Calculated properties

Within PET-OMat-S (machine-learned potential), Cs₂NaSbO₄ in I4̄ is found to have a mean atomic volume of 22.8 A^3/atom.
Within PET-OMat-S (machine-learned potential), MnPd₈ in I4/mmm is found to have a mean atomic volume of 15.2 A^3/atom.
SiSn in P3m1 was studied in r2SCAN, where its mean atomic volume equals 27.2 A^3/atom.
Within HSE06, K₂CdSnCl₆ in R3 is found to have a mean atomic volume of 30.2 A^3/atom.
Within r2SCAN+rVV10, TiS2 in P63/mmc is found to have a mean atomic volume of 19.6 A^3/atom. Experiment gives TiS2 (C2/m) a volume of 39.12 Å³/atom (diffraction).
B2 MgY in Pm3̄m was studied in TPSS, where its mean atomic volume equals 27.2 A^3/atom. Measurements on it find a volume of 27.65 Å³/atom (diffraction).
Zr2Mn3Ga in R-3m (at 5 GPa) was studied in PBEsol, where its mean atomic volume equals 14.0 A^3/atom.
Within r2SCAN, Sr2Mg2SiSn in P21/m is found to have a mean atomic volume of 28.1 A^3/atom.
Within PBEsol, Ti₂TaMoC₃ in P1̄ (ε_biax = +1% in the (010) plane) is found to have a mean atomic volume of 11.7 A^3/atom.
Within PET-OMat-S (machine-learned potential), WTi₂IrO₈ in Cmm2 (under 20 GPa pressure) is found to have a mean atomic volume of 10.4 A^3/atom.
tetragonal Sr₃Ru₂O₇ was studied in HSE06, where its mean atomic volume equals 13.0 A^3/atom. Measurements on it find a volume of 12.96 Å³/atom (diffraction).
Al₂Zr₂Se₃S₃ in Pm was studied in HSE06, where its mean atomic volume equals 21.3 A^3/atom.
Within Stillinger-Weber (force field), 10H-ZnS in P63mc is found to have a mean atomic volume of 19.7 A^3/atom. In experiments on it, the volume is 19.76 Å³/atom (10-layer polytype, diffraction).
Within N12, La2Rh4PtBi3 in P-4m2 is found to have a mean atomic volume of 21.7 A^3/atom.
Within PBEsol, Sc₂YAlN₄ in P4mm is found to have a mean atomic volume of 11.6 A^3/atom.
Ti₆O in P3̄1m (ε_biax = -2.4% in the (112̄0) plane) was studied in GFN1-xTB (tight binding), where its mean atomic volume equals 15.5 A^3/atom. Experimentally, unstrained Ti6O (P-31m) has a volume of 15.43 Å³/atom (diffraction).